Calculated properties

Calculations on the tetragonal ordered SrHf0.5Zr0.5O3 (100) surface (space group #87) (slab thickness = 8.7 Å) with PBE yield a mean nearest-neighbor separation of 2.125 angstrom, a vertical distance between the film's topmost and bottommost nuclei of 7.763 angstrom and a minimum nearest-neighbour distance of 1.935 angstrom.
With BLYP, we obtain for monoclinic ordered Mg0.5Zn0.5SiN2 (space group #7) a cell volume per atom of 11 Å3/atom.
With optB88-vdW, we obtain for ThSi2-type BaGe2 (space group #141) a calculated band gap of 0.0 eV. Experimentally, BaGe2 (orthorhombic, Pnma) has a band gap of 1.0 eV.
Calculations on the (001) surface of Li (space group Fm-3m) (17.2 Å film) with r2SCAN yield a work function of 3.1 eV. Experimentally, Li (bcc, Im-3m) has a work function of 2.9 eV (polycrystal, field emission).
With optB88-vdW, we obtain for a 2D form of trigonal HfSSe (space group #156) (3-layer) (remark: doubtful) a conduction band minimum below the vacuum level of 5.3 eV.
With PBE, we obtain for monoclinic ordered Al0.5In0.5N (space group #8) (remark: doubtful) a direction-averaged optical dielectric constant of 6.294 and a direction-averaged n(0) of 2.509.
With rev-vdW-DF2, we obtain for a 2D form of α-Hg2MoO4 (2-layer) a cleaving energy of 0.6 J m⁻².
With LDA, we obtain for the orthorhombic Si2CGe (100) surface (space group #31) (slab thickness = 10.1 Å) an IP of 5.1 eV.
With PBEsol, we obtain for MgWO4 (space group I41/amd) a cell volume per atom of 13 Å3/atom. When MgWO4 (P2/c) is measured, the volume is 11.00 Å³/atom (diffraction).
Calculations on In4BP5 (space group Cm) with r2SCAN yield a mean separation ⟨d⟩ between indium and its 4 closest neighbors of 2.537 angstrom.
With SevenNet-l3i5 (machine-learned potential), we obtain for a neutral Si vacancy (site 2 of 4) in TiNbSi4 (space group Amm2) (30-atom cell, from the pure elements) a defect formation enthalpy ΔHf of 1.0 eV.
Calculations on the hexagonal Ni3Sn (0001) surface (slab thickness = 10.5 Å) with r2SCAN (remark: doubtful) yield a mean density of states in a window of roughly ±0.2 eV centred on EF of 0.797 states/eV per atom.
Calculations on a film with its surfaces parallel to the (110) planes of TlI (slab thickness of about 15 Å) with LDA yield an IP of 5.5 eV.
With PBEsol, we obtain for cubic ordered Ta0.5Nb0.5 (space group #221) a cell volume per atom of 18 Å3/atom.
With WC, we obtain for the orthorhombic MnVO4 (100) surface (space group #31) (slab thickness = 5.7 Å) a magnetization M of 0.7 μ_B/atom.
With PBE, we obtain for the NaCl-type SrTe (110) surface (slab thickness = 9.4 Å) a γ_surf of 0.6 J m⁻².
With PET-OMat-S (machine-learned potential), we obtain for the hexagonal Mo3TlTe3 (0001) surface (space group #176) (slab thickness = 9.1 Å) a γ_surf of 0.7 J m⁻².
With MACE-MPA-0 (machine-learned potential), we obtain for neutral antisite aluminum on the phosphorus sublattice (Al(P)) (site 3 of 3) in trigonal ordered AlP0.375As0.25Sb0.375 (space group #156) (48-atom cell, chemical potentials of the pure elements) a defect formation enthalpy ΔHf of 2.6 eV.
Calculations on an antimony dopant on a tellurium site (Sb(Te)) (4-fold site) in a sheet of LaTe3 (1/24 substitution) with PBEsol yield a mean density of states in a window of roughly ±0.4 eV centred on EF of 0.655 states/eV per atom.
Calculations on the (110) surface of YSc3InN5 (space group I4mm) (9.2 Å film) with HSE06+D3(BJ) yield a calculated min. direct gap of 1.802 eV.
With LDA, we obtain for a selenium dopant on a tellurium site (Se(Te)) (next to 3 Sb) in rhombohedral InSbSTe2 (space group #160) (1/14 substitution) a calculated occupied-unoccupied gap of 0.149 eV.
With revPBE, we obtain for tetragonal ordered Hf0.5Zr0.5SnO4 (space group #82) a directionally averaged hole effective mass (harmonic mean) of 2.224 m₀.
With r2SCAN+rVV10, we obtain for a 2D form of monoclinic GeSb2SeTe3 (space group #8) (1-layer slab) (remark: doubtful) a conduction band minimum below the vacuum level of 4.4 eV.
With optB88-vdW, we obtain for a film with its surfaces parallel to the (0001) planes of Al2O3 (slab thickness of about 9 Å) a calculated band gap of 5.1 eV.
With PBEsol, we obtain for triclinic K2AgAuO4 (space group #2) (remark: doubtful: the cell and its end members may not have kept one structure) an energy relative to the composition-weighted average of KAgO2 and KAuO2 in their P21/c forms of -2.892 meV per atom.
With WC, we obtain for a film with its surfaces parallel to the (001) planes of IrCoSi2 (slab thickness of about 9 Å) a calculated band gap of 0.0 eV.
Calculations on the MgAgAs-type LuAuSn (110) surface (slab thickness = 4.6 Å) with PBE (remark: doubtful: it includes the strain energy of another functional's geometry) yield a γ_surf of 1.2 J m⁻².
Calculations on a (100) film of NiGe (about 8 Å thick, with Si for the outermost Ge) with PBE yield a mean density of states in a window of roughly ±0.2 eV centred on EF of 0.538 states/eV per atom.
With PET-MAD-S 1.6 (machine-learned potential), we obtain for trigonal SnGe2SeTe2 (space group #156) a cell volume per atom of 28 Å3/atom.
Calculations on neutral antisite lanthanum on the yttrium sublattice (La(Y)) in rhombohedral LaYAl2O6 (space group #155) (40-atom cell, chemical potentials of the pure elements) with MACE-MPA-0 (machine-learned potential) yield a defect formation enthalpy ΔHf of -0.1 eV.
Calculations on the (100) surface of PbSbO2Br (space group I4mm) (5.9 Å film) with PBE yield a mean nearest-neighbor separation of 2.368 angstrom, a vertical distance between the film's topmost and bottommost nuclei of 4.227 angstrom and a minimum nearest-neighbour distance of 2.004 angstrom.
Calculations on monoclinic ordered Hf0.5Zr0.5 (space group #12) with PET-OMAD-S (machine-learned potential) yield a mixing energy relative to Hf and Zr in the P63/mmc structure of -0.909 meV per atom.